Calculated properties

| crystal | space group | method | static dielectric constant | experiment |
|---|---|---|---|---|
| tetragonal LLF (LiLuF4) | I41/a, no. 88 | r2SCAN | 8 | - |
| monoclinic BiThO2(IO4) | Pc, no. 7 | r2SCAN+D4 | 42 | - |
| rhombohedral NaGeP | R3m, no. 160 | r2SCAN | 14 | - |
| monoclinic RbTaOCl4 | C2, no. 5 | r2SCAN+rVV10 | 7 | - |
| Fr2NaYF6 | Fm-3m | HSE06 | 9 | - |
| PrScO3 | Pnma | LDA | 24 | PrScO3 (Pnma): static permittivity 29 (film, along b, microwave microscopy) |
| orthorhombic Zr2MoO6F2 | Cmm2, no. 35 | r2SCAN+rVV10 | 24 | - |
| CsNaS | P4/nmm | r2SCAN+rVV10 | 8 | - |
| tetragonal sodium bismuth fluoride (NaBiF4) | P4/mmm, no. 123 | PBE | 46 | - |
| monoclinic rubidium trimolybdate (Rb2Mo3O10) | C2/c, no. 15 | r2SCAN | 8 | - |
| BeThN2 | I-42d | r2SCAN+rVV10 | 38 | - |
| orthorhombic Cs2Ni3Se4 | Fmmm, no. 69 | r2SCAN | 9 | - |
| Na2SnO3 | C2/m | r2SCAN+rVV10 | 8 | - |
| monoclinic CsLiHf2S5 | Cm, no. 8 | r2SCAN+rVV10 | 14 | - |
| hexagonal sodium peroxide (Na2O2) | P-62m, no. 189 | r2SCAN | 5 | - |
| tetragonal AgInGeSe4 | I-4, no. 82 | r2SCAN | 11 | - |
| monoclinic K2GeO2S | C2/m, no. 12 | r2SCAN | 7 | - |
| ZrVO3(PO4) | R-3 | r2SCAN | 11 | - |
| Cs2LiYCl6 | P-3m1 | r2SCAN+rVV10 | 8 | - |
| rhombohedral CPN3 | R-3c, no. 167 | HSE06 | 14 | - |
| rhombohedral Na5Li3Nb8O24 | R3, no. 146 | r2SCAN | 36 | - |
| monoclinic KPb2SbTe4 | C2/m, no. 12 | r2SCAN+rVV10 | 235 | - |
| trigonal lithium zirconium chloride (Li2ZrCl6) | P-31m, no. 162 | r2SCAN+rVV10 | 13 | - |
| rhombohedral RaPbHf2S6 | R3, no. 146 | r2SCAN+rVV10 | 53 | - |
| orthorhombic K2NaInP2 | Ibam, no. 72 | r2SCAN | 12 | - |
| Tl2Hg3Se4 | C2/c | r2SCAN+rVV10 | 22 | - |
| Na2CuAlP2 | Ibam | r2SCAN | 13 | - |
| rhombohedral CdSnF6 | R-3, no. 148 | r2SCAN | 6 | - |
| SnSO4 | Pnma | r2SCAN+rVV10 | 15 | - |
| tetragonal KAg2SbS4 | I-42m, no. 121 | r2SCAN+rVV10 | 10 | - |
| tetragonal RbB5C | P4/nmm, no. 129 | r2SCAN | 7 | - |
| monoclinic Rb2PbGeBr6 | Pc, no. 7 | r2SCAN | 16 | - |